formula & space group & system & theory & remark & result & experiment \\
\hline
beta-SbO$_{2}$ & - & (110) slab, 10.1 Å thick & LAK & - & theoretical band gap 0.00 eV & bulk SbO2 (Pna21): band gap 3.26 eV (powder, UV-vis absorption at room temperature) \\
Li2TaNbS6 & R3 & - & LDA & doubtful: it includes the strain energy of another functional's geometry & formation energy -1.16 eV per atom & - \\
orthorhombic Sc$_{2}$AgNaTeSe$_{3}$ & Pmmm & - & PET-MAD-S 1.6 (machine-learned potential) & - & bulk modulus 79 GPa & - \\
orthorhombic GeSnO$_{4}$ & Pmmm & - & PBEsol & - & density 6.487 g/cm³; mean distance to the nearest neighbour 1.953 Å; lattice constant a 3.060 Å; lattice constant b 6.513 Å; lattice constant c 6.559 Å; mean distance from Sn to its 6 nearest neighbours 2.026 Å & - \\
ScGe2SbTe5 & P3m1 & Bi substituting for Sc, 1 in 4 & PBE0 & - & theoretical widest gap near the Fermi level 1.437 eV; theoretical gap between filled and empty levels 1.437 eV & - \\
rhombohedral In$_{3}$ScO$_{6}$ & R3 & Cd$_{\mathrm{Sc}}$ defect, site fraction 1/4 & PBEsol & - & lattice constant a 5.487 Å; lattice constant c 14.53 Å; mean distance from the doped site to its 6 nearest neighbours 2.256 Å; change in volume per atom 1.083 % & - \\
w-BN & P63mc & (11-20) surface, 5.1 Å film & PBEsol & - & electron affinity 2.78 eV & BN (cubic, F-43m): electron affinity -0.3 eV \\
triclinic ReW$_{6}$ & P$\bar{1}$ & Cr$_{\mathrm{Re}}$ defect, site fraction 1/4 & PBEsol & - & lattice constant a 2.722 Å; lattice constant b 4.434 Å; lattice constant c 9.270 Å; mean distance from the doped site to its 8 nearest neighbours 2.687 Å; change in volume per atom -0.624 % & - \\
monoclinic ZrCS & C2/m & (010) slab, 7.2 Å thick & PBE & - & work function 3.87 eV & - \\
trigonal Mo$_{2}$W$_{2}$S$_{3}$Se$_{5}$ & P3m1 & neutral Vac$_{\mathrm{Se}}$ defect (site 1 of 5), 36-atom supercell, elemental reference states & PET-OMat-S (machine-learned potential) & doubtful: it includes the strain energy of another functional's geometry & formation energy 2.78 eV & - \\
rhombohedral AlInCTe & R3m & - & HSE06@PBE & - & theoretical band gap 1.12 eV & - \\
theta-Al2O3 & C2/m & - & HSE06@PBE & - & theoretical widest gap near the Fermi level 6.291 eV; theoretical gap between filled and empty levels 6.291 eV & band gap 7.4 eV (θ) \\
hexagonal Al$_{2}$CO & P$\bar{6}$m2 & (11$\bar{2}$0) slab, 8.6 Å thick & r2SCAN & - & mean distance to the nearest neighbour 1.927 Å; distance between the film's outermost nuclei 7.136 Å; shortest distance between two atoms 1.875 Å & - \\
orthorhombic CoFe & Cmmm & (010) slab, 4.0 Å thick & PBE & - & surface energy 2.19 J/m² & - \\
nadorite (PbSbO$_{2}$Cl) & - & (100) slab, 5.7 Å thick & HSE06 & - & ionization energy 6.91 eV & - \\
Mg3Zn2O5 & C2/m & (100) surface, 4.3 Å film & LDA & - & surface energy 2.87 J/m² & - \\
tetragonal FeB & I4$_{1}$/amd & - & LDA & - & magnetic moment 0.69 μB per atom & FeB (FeB type, Pnma): saturation moment per atom 0.56 μB (bulk magnetic measurements) \\
monoclinic Ga$_{2}$O$_{3}$ & - & (100) slab, 11.9 Å thick & PBE+D3 & doubtful: it includes the strain energy of another functional's geometry & surface energy 0.70 J/m² & - \\
zinc-blende InP & F$\bar{4}$3m & - & r2SCAN & - & bulk modulus 68 GPa & bulk modulus 71 GPa (from measured elastic constants) \\
trigonal NbSSe & P$\bar{3}$m1 & 2D form, 1-layer-thick film & PBE+D3(BJ) & - & mean distance to the nearest neighbour 2.512 Å; height between the outermost atoms 3.245 Å; lattice constant a 3.373 Å & - \\
rhombohedral Zn$_{2}$SSe & R3m & (11$\bar{2}$0) slab, 7.8 Å thick & HSEsol & - & electron affinity 3.31 eV & - \\
orthorhombic NbTiGe$_{4}$ & Amm2 & (010) slab, 7.4 Å thick & PBE & - & density of states within about 0.2 eV of the Fermi level 0.516 states/eV per atom & - \\
CoNiSi2 & Pmn21 & (010) surface, 15.4 Å film & WC & - & work function 4.82 eV & - \\
rhombohedral GaTi$_{3}$O$_{6}$ & R3 & - & PBE & doubtful: it includes the strain energy of another functional's geometry & energy of mixing from Ga2O3 and Ti2O3 in the R-3c structure 71.89 meV/atom & - \\
trigonal Mn$_{2}$Na$_{14}$O$_{9}$ & P$\bar{3}$ & - & PBEsol & doubtful & theoretical widest gap near the Fermi level 0.390 eV & - \\
SiGe & I-4m2 & (100) surface, 7.9 Å film, hydrogen-capped & PBE & doubtful: it includes the strain energy of another functional's geometry & surface energy relative to the bulk and H2 molecules 0.223 J/m² & - \\
trigonal Zr$_{2}$S$_{3}$Se & P3m1 & As$_{\mathrm{S}}$ defect (site 2 of 3), site fraction 1/12 & LDA & - & substitution energy 2.23 eV & - \\
cubic NbC & - & Sn$_{\mathrm{Nb}}$ defect, with 25% tin & PBE & - & density of states within about 0.4 eV of the Fermi level 0.440 states/eV per atom & - \\
HfZrO4 & P21 & N substituting for O (site 2 of 4), 6.25% N & PBEsol & - & net spin moment of the cell 1 μB & - \\
monoclinic LuYCl$_{6}$ & C2 & - & PBE+D3(BJ) & - & mean electronic relative permittivity 2.965 & - \\
Ti2NbVO8 & C222 & - & MS2 & - & magnetic moment 0.17 μB per atom & - \\
monoclinic NiPdGe$_{2}$ & P2$_{1}$/m & (010) slab, 5.2 Å thick & PBEsol & - & mean distance to the nearest neighbour 2.339 Å; distance between the film's outermost nuclei 3.419 Å; shortest distance between two atoms 2.277 Å & - \\